Computed values

the learned potential PET-MAD, at its own relaxed structure and not DFT's gives RbAu₂Sb₃ [Cmcm, No. 63] a MLIP-relaxed volume of 30.23 Å^3/atom, a MLIP formation energy of -0.195 eV/atom and a machine-learning force field (MLFF) energy above rival phases of 72 meV per atom.

r2SCAN+rVV10 gives BAsO₄ [I4̄2m, No. 121] a formation energy per atom of -1.7 eV/atom.

When CaCO3 (calcite, R-3c) is measured, the formation enthalpy is -1206.9 kJ/mol (298 K). PBE gives CaCO₃ [P2₁/m, No. 11] a formation energy per atom of -2.2 eV/atom.

r2SCAN gives SrPd3Ge2 [Imma] a net magnetic moment μ of 0.0 μ_B/atom.

r2SCAN predicts that MgFeGe₂ [Cmcm, No. 63] has a net magnetic moment μ of 0.0 μ_B/atom.

r2SCAN+rVV10 predicts that Be(NH₂)Br [C222₁, No. 20] has an E_exf of 12.9 meV/Å².

r2SCAN+rVV10 gives KBe₂(BO₃)F₂ [R32, No. 155] a Raman shift of the strongest line above 50 cm⁻¹ of 348 1/cm, a differential Raman cross-section per unit volume of the most intense peak above 50 cm⁻¹ of 7.6 10⁻⁹ per cm and steradian, a combined scattering efficiency of all Raman peaks above 50 cm⁻¹ (longitudinal optical phonons omitted) of 21.3 10⁻⁹ per cm and steradian, an area fraction of the strongest peak in the Raman spectrum of 36 % and a highest Γ-point phonon frequency without LO–TO splitting of 1312 1/cm.

r2SCAN+rVV10 gives Cs₃CoFeO₅ [R3m, No. 160] a formation energy per atom of -1.6 eV/atom.

Experimentally, FeBO3 (R-3c) has a volume of 8.95 Å³/atom (diffraction). r2SCAN gives FeBO3 [P6322] a volume per atom of 9 Å^3/atom.

r2SCAN+U gives Mn₃PtO₆ [Cmmm, No. 65] a volume per atom of 11 Å^3/atom.

r2SCAN+rVV10 predicts that Cs₂NaBiCl₆ [P3̄m1, No. 164] has a formation energy per atom of -1.9 eV/atom.

r2SCAN predicts that LiTbMgHg₄ [I4̄m2, No. 119] has a formation energy per atom of -0.4 eV/atom.

r2SCAN predicts that LiAlH4 [P21/c] has a volume per atom of 8 Å^3/atom.

r2SCAN gives YbHfTa₂Ge₂ [P4mm, No. 99] (remark: the magnetic order is undecided) a site magnetic moment (max.) of 0.42 μB, a volume magnetization μ0M of 0.11 T, a modulus of the electron spin polarization P(EF) of 59 % and an E(lowest non-FM order) − E(FM) of 1.9 meV per magnetic atom.

r2SCAN+D4 predicts that SiAs₂S₅ [P4̄2₁m, No. 113] has a volume per atom of 27 Å^3/atom.

DD-RSH-CAM with spin-orbit coupling predicts that InAlSe₃ [R3m, No. 160] has a calculated bandgap energy of 2.1 eV.

r2SCAN predicts that HfFeRu₂ [Fm3̄m, No. 225] has a volume per atom of 15 Å^3/atom.

G₀W₀@r2SCAN predicts that PbSnO2 [Pmma] (start: r²SCAN) has a lowest direct r2SCAN+G0W0 bandgap of 1.31 eV and a minimum direct gap minus fundamental gap from G0W0 on top of r2SCAN of 0.00 eV.

r2SCAN predicts that LiMnNiGe [F4̄3m, No. 216] has a formation energy per atom of -0.3 eV/atom.

PBE gives SrBrCl [Pnma] a calculated direct band gap of 4.69 eV.

PBE gives fluorite-type PtGa₂ a net magnetic moment μ of 0.0 μ_B/atom.

r2SCAN+rVV10 predicts that Cs₄NiPdO₄ [C2/m, No. 12] has a ρ_calc of 6.58 g cm⁻³, a ΔE vs. competing phases of 106 meV per atom and a cohesive energy of 3.52 eV/atom.

r2SCAN+D4 gives C4S4F6 [P-1] a formation energy per atom of -0.8 eV/atom.

r2SCAN+rVV10 predicts that FeNiP [P4/nmm, No. 129] has a site magnetic moment (max.) of 2.43 μB, a volume magnetization μ0M of 0.00 T, a modulus of the electron spin polarization P(EF) of 0.0 % and an E(lowest non-FM order) − E(FM) of -145 meV per magnetic atom.

PBE predicts that CsFeGeO4 [Cm] has a calculated bandgap energy of 1.8 eV.

HSEsol gives Al₂TeS₂ [R3m, No. 160] a calculated direct band gap of 2.90 eV, a ρ_calc of 3.61 g cm⁻³ and a ΔE vs. competing phases of 120 meV per atom.

r2SCAN+U gives Cs₂NiI₄ [I4/mmm, No. 139] a volume per atom of 44 Å^3/atom.

r2SCAN predicts that PtRh2O5 [C2/c] has a formation energy per atom of -0.7 eV/atom.

r2SCAN predicts that Rh₈Pd₄Te₅ [I4/m, No. 87] has a net magnetic moment μ of 0.0 μ_B/atom.

r2SCAN+U gives RbMnClF₃ [P6̄2m, No. 189] a calculated bandgap energy of 1.7 eV.

r2SCAN predicts that CaFe₂P₄ [I4/mmm, No. 139] (without spin polarization) has a calculated bandgap energy of 0.0 eV.

r2SCAN+rVV10 predicts that KReI6 [P-1] has a formation energy per atom of -0.4 eV/atom.